Simulation summary

PtNiGeSi (Pmn21, orthorhombic), (001) biaxial strain, ε∥ = +2.4%, ε⊥ = 0
functional: PBEsol
mean NN distance: 2.429 Å
minimum first-shell coordination distance d_min of Ni: 2.398 Å
maximum first-shell bond length around nickel: 3.098 Å

TiMoN2 (P-3m1)
functional: PBEsol
mean magnitude of the group velocity on the Fermi surface: 3.854 10⁵ m/s

RbLaRu2O6 (P4/mmm)
functional: PBE
V/N: 12.6 A^3/atom

ScIn3N4 (P3m1, trigonal)
functional: PBE
calculated band gap Eg: 0.52 eV

Ta3W2Ru5 (P2/m), -1% biaxial strain in the (001) plane
functional: MACE-MPA-0 (machine-learned potential)
V/N: 15.5 A^3/atom

CuCo2AlO4 (C2/m, monoclinic)
functional: r2SCAN
remark: doubtful: it includes the strain energy of another functional's geometry
ΔEf: -1.25 eV/atom

V4GaS8 (F-43m)
functional: r2SCAN
ΔEf: -1.14 eV/atom

ZnTeO4, nanosheet
functional: PBEsol
mean NN distance: 1.894 Å
z_max − z_min of the atomic positions: 4.446 Å
length of lattice vector a: 4.875 Å
b: 4.894 Å
⟨dNN⟩ (Te site, 4-fold coordination): 1.909 Å

CuInO2 (P4mm, tetragonal)
functional: PBE+D3(BJ)
electronic density of states near the Fermi level (within about 0.2 eV): 0.297 states/eV per atom

MgCdSn2Sb4 (I-4, tetragonal)
functional: PBEsol
density: 5.204 g/cm3
mean NN distance: 2.809 Å
length of lattice vector a: 6.532 Å
lattice parameter c: 12.88 Å
⟨dNN⟩ (Sb site, 4-fold coordination): 2.815 Å

cubic Ag2O (Pn-3m, cubic)
functional: PBEsol
remark: without LO-TO splitting
top zone-centre optical mode: 562 cm⁻¹
lab value: highest zone-centre phonon 540 cm⁻¹ (powder, 300 K, far-infrared absorption)

B2NP (R3m, rhombohedral), (0001) biaxial strain, ε∥ = +2%, ε⊥ = 0
functional: LDA
energy relative to the unstrained structure: 11.48 meV per atom
average in-plane stress (tensile positive): 10.24 GPa

YGaO3 (R-3c, rhombohedral)
functional: PBE
density: 6.038 g/cm3
mean NN distance: 2.039 Å
length of lattice vector a: 5.492 Å
lattice parameter c: 13.05 Å
⟨dNN⟩ (Ga site, 6-fold coordination): 1.994 Å

ZrGeSi2O8 (Pm, monoclinic)
functional: PET-OMAD-S (machine-learned potential)
V/N: 9.4 A^3/atom

Na2CoSnO4 (C2/m, monoclinic), (001) in-plane biaxial strain of +1%
functional: r2SCAN
remark: doubtful
mh* (harmonic average over directions): 7.189 m_e

Sc2PbZrO6 (P4/mmm, tetragonal)
functional: SevenNet-0 (machine-learned potential)
V/N: 13.0 A^3/atom

HoNiGa (Pnma, orthorhombic)
functional: PBE
ΔEf: -0.65 eV/atom

SnGe7Se8 (Cm)
functional: r²SCAN+rVV10
ΔEf: -0.24 eV/atom

Sn3PbS2Se2, nanosheet, +1.5% in-plane biaxial strain
functional: PBE
remark: doubtful
E_vac − E_CBM: 3.34 eV

WTeO6 (P4mm, tetragonal)
functional: revTPSS
me*: 0.32 m_e

Li2InAlS4 (I-4, tetragonal)
functional: PBE
remark: doubtful: it includes the strain energy of another functional's geometry
ΔEf: -1.12 eV/atom

AgCuAl2 (Pmm2, orthorhombic), uniaxial strain ε = +4.5% along [001]
functional: EAM (force field)
remark: doubtful: it relaxed to a cell whose proportions differ from the given one's by over 8%
energy relative to the unstrained structure: 10.12 meV per atom
applied uniaxial stress (σ > 0 for tension): 4.301 GPa

CdSiO3 (R32, rhombohedral)
functional: MACE-MPA-0+D3(BJ) (machine-learned potential)
ΔEf: -2.03 eV/atom
lab value: CdSiO3 (monoclinic, P21/c): formation enthalpy -1189 kJ/mol (298 K)

ZnTiO3 (Pna21)
functional: LDA+U
calculated minimum direct energy gap: 3.277 eV
lab value: ZnTiO3 (R-3): band gap 3.06 eV

Ba2SrSO6 (Fm-3m, cubic)
functional: PBEsol
static dielectric constant κ: 16.4

Fe2BiCl, nanosheet
functional: vdW-DF-cx
remark: doubtful
electron work function: 4.44 eV

Mg2SrSn2S5 (I4/mmm, tetragonal)
functional: PBE
remark: doubtful: the gap is so narrow that the bands may be inverted
mh* (harmonic average over directions): 0.093 m_e

trigonal Te (P3121)
functional: PBE+D3
remark: without LO-TO splitting
top zone-centre optical mode: 126 cm⁻¹
lab value: highest zone-centre phonon 140 cm⁻¹ (trigonal, 300 K, Raman scattering)

calcite-type ZnCO3, uniaxial strain ε = +1.5% along [1-100]
functional: PET-MAD-S 1.6 (machine-learned potential)
energy relative to the unstrained structure: 1.145 meV per atom
applied uniaxial stress (σ > 0 for tension): 2.634 GPa

Sc4GaN5 (R-3m)
functional: LDA
ΔEf: -1.92 eV/atom

PtCoNi6 (P4/mmm)
functional: PET-OMat-S (machine-learned potential)
arithmetic mean of the Voigt and Reuss shear moduli: 90.62 GPa
Young's modulus E in the Hill approximation: 236.6 GPa
elastic constant C11: 277.4 GPa
elastic constant C12: 163.8 GPa
elastic constant C13: 166.0 GPa
elastic constant C33: 279.0 GPa

3R-MoSe2 (R3m, rhombohedral), (0001) in-plane biaxial strain of +0.75%
functional: LDA (VWN)
calculated band gap Eg: 0.67 eV
lab value: MoSe2 (R3m): optical gap 1.54 eV (nanostructure, 1 layer, photoluminescence)